Relaxed structures from a DFT study of F on As's site in InAs (F-43m)

They can include metastable forms and reference structures, such as a clean host or a free molecule. Learned potentials proposed many of the starting structures, and made any amorphous part.

A periodic cell (As26FIn27, charge +2), relaxed in r2SCAN+rVV10:
54
Lattice="9.1235 0 -9.1235 0 9.1235 -9.1235 9.1235 9.1235 0" pbc="T T T"
F 10.678 9.902 -16.758
As 13.741 13.73 -16.665
As 16.751 16.733 -16.654
As 13.621 10.601 -13.753
As 10.573 7.6 -13.712
As 7.581 10.613 -13.66
As 16.707 13.64 -13.67
As 13.705 16.726 -13.676
As 10.71 13.736 -13.63
In 12.167 6.137 -12.2
In 12.174 12.112 -12.158
In 15.213 15.192 -12.167
In 9.139 9.133 -12.124
As 10.591 4.597 -10.694
As 7.6 7.591 -10.659
As 4.581 10.605 -10.671
As 13.71 13.638 -10.673
As 13.686 7.608 -10.645
As 10.644 10.646 -10.628
As 16.796 10.607 -10.579
As 7.608 13.699 -10.636
As 10.719 16.723 -10.629
In 9.143 6.132 -9.11
In 15.25 6.138 -9.126
In 0.07 9.029 -9.066
In 6.13 9.13 -9.122
In 12.172 9.126 -9.131
In 15.198 12.113 -9.131
In 9.12 12.171 -9.127
In 12.179 15.12 -9.147
As 7.549 4.605 -7.666
As 4.541 7.596 -7.691
As 10.647 7.63 -7.604
As 7.617 10.644 -7.609
As 13.661 10.649 -7.605
As 10.643 13.664 -7.606
In 3.05 3.059 -6.074
In 6.043 6.142 -6.086
In 12.162 6.142 -6.091
In 2.99 9.021 -6.147
In 9.118 9.128 -6.083
In 15.169 9.146 -6.095
In 6.093 12.113 -6.075
In 9.109 15.13 -6.072
In 8.834 3.381 -5.784
As 4.558 4.584 -4.569
As 7.606 7.607 -4.568
As 10.643 10.647 -4.589
In 12.152 9.133 -3.091
In 9.122 12.116 -3.052
In 6.079 3.083 -3.038
In 9.119 6.135 -2.998
In 6.089 9.119 -3.04
In 3.324 3.348 -0.268
